The (0001) surface of YBiO3 (R-3) (19.7 Å film) was studied in r²SCAN, where its calculated E_gap equals 2.86 eV. In the lab, YBiO3 (defective fluorite-type cubic, Fm-3m) shows a smallest direct gap of 3.6 eV (film, spectroscopic ellipsometry and optical transmission). a (110)-oriented tetragonal Pd1 Ta1 surface (P4/nmm, No. 129) (4.6 Å film) was studied in PBEsol, where its calculated E_gap equals 0.00 eV. a (101̄0)-oriented rhombohedral ordered Ba₀.₅Ca₀.₅F surface (R3̄m, No. 166) (5.0 Å film) was studied in SOGGA, where its calculated E_gap equals 0.00 eV. monoclinic K4 Pb1 Se2 Sn1 Te2 (Pm, No. 6) was studied in DD-r²SCANH, where its calculated E_gap equals 1.89 eV. Within HISS, a (101̄0)-oriented trigonal Nb5 Ta4 surface (P3̄m1, No. 164) (12.0 Å film) is found to have a calculated E_gap of 0.00 eV. a (101̄0)-oriented trigonal Ag1 Pt2 surface (P3̄m1, No. 164) (11.9 Å film) was studied in HSE06, where its calculated E_gap equals 0.00 eV. a (010)-oriented orthorhombic Ga1 Si3 Ti2 surface (Amm2, No. 38) (3.6 Å film) was studied in r²SCAN, where its calculated E_gap equals 0.00 eV. A (010)-oriented slab of Ag1 Nb1 Rb2 S4 (about 14 Å thick, with O for the outermost S) was studied in HISS+SOC, where its calculated E_gap equals 3.47 eV.